Computed values

V8N (Fm-3m, No. 225) | DFT-r2SCAN | density of states within about 0.2 eV of the Fermi level: 1.391 states/eV per atom
KNbO3 (P4mm) | DFT-r2SCAN | formation energy: -2.78 eV/atom; vs experimental value: KNbO3 (orthorhombic perovskite, Amm2): formation enthalpy = -1336 kJ/mol (powder, 298 K, oxide melt solution calorimetry with thermochemical cycle)
Ga2Al2P3Bi (P3m1) | GFN1-xTB (tight binding) | volume: 25.1 Å³/atom
Pb2TiNbO6 (P4/mmm, No. 123), -1% biaxial strain in the (001) plane | DFT-PBEsol | density of states within about 0.2 eV of the Fermi level: 0.236 states/eV per atom | energy relative to the unstrained cell: 3.033 meV/atom | mean in-plane stress, positive in tension: -3.951 GPa
Sc2ZrO (P6_3/mmc, No. 194) | SevenNet-0 (machine-learned potential) (remark: doubtful: it relaxed to a cell whose proportions differ from the given one's by over 8%) | volume: 18.0 Å³/atom
LuZrTi4Co6 (I4/mmm, No. 139) | PET-OMat-S (machine-learned potential) | volume: 14.3 Å³/atom
TiAs2O6H2 (P-3, No. 147) | SCAN+rVV10 | hole mass (harmonic mean over directions): 1.039 m_e
NbMo (Imma, No. 74) | DFT (LDA) | longitudinal speed of sound in a polycrystal: 6.045 km/s | transverse speed of sound in a polycrystal: 3.013 km/s | elastic Debye temperature: 400.1 K; vs experimental value: Nb0.5Mo0.5 (alloy, bcc, Im-3m): Debye temperature = 380 K (calorimetric)
HfPtSi (F-43m, No. 216) | DFT-r2SCAN | bulk modulus: 177 GPa
ZnSbAs (P3m1, No. 156), on the lattice of HgSbAs | DFT-HSE06 | lowest optical phonon at the zone centre (negative if imaginary): 29.34 cm⁻¹
CdHgZn4S6 (P3m1, No. 156) | DFT (LDA) | volume: 20.5 Å³/atom
Cu2SnTe3 (Imm2, No. 44) | rev-vdW-DF2 | volume: 30.0 Å³/atom
W3VN4 (Pm, No. 6) | r2SCAN+SOC | theoretical band gap: 0.00 eV
Sc2Cu2S2TeSe (Cm, No. 8) | SevenNet-l3i5+D3(BJ) (machine-learned potential) | bulk modulus: 62 GPa
NbSn2S6 (R-3, No. 148) | HSE06+D3(BJ) (remark: without LO-TO splitting) | highest zone-center phonon frequency: 359 cm-1
LaNi (Cmcm, No. 63) | r2SCAN+rVV10 | volume: 22.2 Å³/atom
CsLaTe2O8 (P-3m1) | DFT-r2SCAN | static dielectric constant: 7.7
TeSe2 (C2, No. 5), -2% uniaxial strain along [010] | HSE06+D3 | longest distance from Se to its first shell of neighbours: 2.569 Å | mean transverse strain: 0.521 %
CdHg2Se2Te (Cmc2_1, No. 36) | DFT-r2SCAN | formation energy: -0.37 eV/atom
Fe7Mn (Im-3m) | DFT-PBEsol | volume: 10.8 Å³/atom
HfSiO4 (I41/amd) | mBEEF | theoretical band gap: 5.99 eV; vs experimental value: HfSiO4 (amorphous): band gap = 6.0 eV
Hf3Ta2NbC6 (P-3m1, No. 164) | DFT-r2SCAN | phonon-limited resistivity at 300 K: 20.4 μΩ cm
Ba4SbP (P4/mmm, No. 123), on the lattice of Ba4AsP | DFT-PBEsol | density of states within about 0.2 eV of the Fermi level: 0.677 states/eV per atom | Drude plasma energy (mean over directions): 2.303 eV | Drude plasma energy (in the basal plane): 2.304 eV | Drude plasma energy (along c): 2.301 eV | resistivity times mean free path, ρλ (mean over directions): 33.24 10⁻¹⁶ Ω m² | resistivity times mean free path, ρλ (in the basal plane): 31.57 10⁻¹⁶ Ω m²
KAuS (Cmcm, No. 63) | DFT-HSE06 (remark: doubtful: it relaxed to a cell whose proportions differ from the given one's by over 8%) | theoretical band gap: 3.11 eV
CaGeTe2 (Pm, No. 6) | DFT-PBEsol | volume: 29.3 Å³/atom
MgMnNi4Au2N2 (I4/mmm, No. 139) | r2SCAN+rVV10 (remark: not the ground state) | net magnetic moment: 0.37 μB/atom
TaAsO5 (P4/nmm, No. 129), -1.2% uniaxial strain along [110] | DFT-PBEsol | energy relative to the unstrained cell: 0.865 meV/atom | uniaxial stress, positive in tension: -1.786 GPa
delafossite copper indium oxide | DFT-PBEsol | bulk modulus: 134 GPa
Sc2GeMoO8 (I-4, No. 82) | DFT-PBEsol | elastic constant C11: 328.9 GPa | elastic constant C12: 148.2 GPa | elastic constant C13: 94.44 GPa | elastic constant C33: 256.7 GPa | elastic constant C44: -1.65 GPa
NaAg4Br5 (I4/mmm, No. 139) | PET-OMat-S (machine-learned potential) (remark: without LO-TO splitting) | highest zone-center phonon frequency: 154 cm-1
Na3LiB2F10 (C2/m, No. 12) | DFT-PBEsol | elastic Debye temperature: 361.4 K
CdZn2SeS2 (Cc, No. 9) | GW (G0W0 from PBEsol) | theoretical band gap: 2.22 eV